When hexagonal Pd2Ge is calculated with PET-OMAD-S (machine-learned potential), the volume is 14.7 Å³ per atom.
We ran SevenNet-l3i5 (machine-learned potential) on SnGaCo2 (P4/mmm) (under 9 GPa) (remark: doubtful: it relaxed to a cell whose proportions differ from the given one's by over 8%) and found that its volume is 13.1 Å³ per atom.
We ran Buckingham (force field) on rutile (TiO2) ((001)-plane biaxial strain: +1.5%) and found that its volume is 10.3 Å³ per atom. In experiments on unstrained TiO2 (P42/mnm), the volume is 10.41 Å³/atom (diffraction).
We ran PBEsol on Cd2MgO3 (Imm2) and found that its volume is 14.8 Å³ per atom.
We ran MACE-MPA-0 (machine-learned potential) on GaCoNa2O4 (P-3m1) (under 10 GPa) and found that its volume is 9.7 Å³ per atom.
When Hf2GeSiO8 (I-4) ((110)-plane biaxial strain: +1.2%) is calculated with PBEsol, the volume is 10.0 Å³ per atom.
We ran PBE+D3(BJ) on In2NAs (Pmn21) and found that its volume is 21.7 Å³ per atom.
We ran PBE on SnWO4 (P4/mmm) and found that its volume is 10.8 Å³ per atom. When SnWO4 (Pnna) is measured, the volume is 13.65 Å³/atom (diffraction).
When CuO (P63mc) is calculated with SevenNet-l3i5 (machine-learned potential) (remark: doubtful: it relaxed to a cell whose proportions differ from the given one's by over 8%), the volume is 11.7 Å³ per atom. In experiments on CuO (C2/c), the volume is 10.13 Å³/atom (diffraction).
We ran SevenNet-l3i5 (machine-learned potential) on Cu2CdSnTe2S2 (Fmm2) (+1% biaxial strain in the (001) plane) and found that its volume is 26.1 Å³ per atom.
When Li3Cl2F (I4/mmm) is calculated with SevenNet-0+D3(BJ) (machine-learned potential), the volume is 13.9 Å³ per atom.
When MoHfAg2O6 (R-3) is calculated with PET-OMAD-S (machine-learned potential), the volume is 11.9 Å³ per atom.